Simulation summary

* Pt$_{2}$La$_{2}$O$_{7}$ (Fd-3m): r2SCAN meta-GGA volume 13.3 Å³/atom
* MnMg$_{3}$O$_{4}$ (I4/mmm): r2SCAN+U volume 9.8 Å³/atom
* Cu$_{2}$GeSeS$_{2}$ (Cmc2$_{1}$): r2SCAN meta-GGA volume 19.3 Å³/atom
* TiMnO$_{3}$ (Pnma): r2SCAN+U volume 10.3 Å³/atom; vs experimental value: TiMnO3 (R-3): volume = 10.89 Å³/atom (diffraction)